Compound	Symmetry	System	Theory	Remark	Cell volume per atom [Å3/atom]	experiment
PbZn2	P63/mmc	-	DFT (PBEsol)	-	19.4	-
MgZnO2	R3m	-	DFT (PBEsol)	-	11.9	-
cubic CdS	F-43m	uniaxially strained by -3% along [001]	DFT (PBEsol)	-	24.7	unstrained CdS (F-43m): volume = 24.81 Å³/atom (diffraction)
cubic LaAlO3	Pm-3m	(110) in-plane biaxial strain of +1.5%	PET-OMat-S (machine-learned potential)	-	11.3	unstrained LaAlO3 (Pm-3m): volume = 11.11 Å³/atom (diffraction)
orthorhombic TiMo2TaSe8	Pmm2	-	r2SCAN+rVV10	-	21.4	-
rhombohedral In2Al3N2As3	R3m	at 2 gigapascals	DFT (PBEsol)	-	19.0	-
anatase TiO2	-	relaxed from anatase	DFT (PBEsol)	-	11.3	volume = 11.36 Å³/atom (diffraction)
orthorhombic HfNbTi2Si4	Pmmm	at 7.5 gigapascals	DFT (PBEsol)	-	14.5	-
orthorhombic MgSiSb2	Pna2_1	-	MACE-MPA-0 (machine-learned potential)	-	31.1	-
hexagonal W3MoS8	P-6m2	-	GFN1-xTB (tight binding)	doubtful: it relaxed to a cell whose proportions differ from the given one's by over 8%	17.1	-
tetragonal TaAs2	I4/mmm	-	r2SCAN+rVV10	-	16.6	-
triclinic Re3S4Cl	P-1	(001) in-plane biaxial strain of -3%	PET-OMAD-S+D3(BJ) (machine-learned potential)	-	18.1	-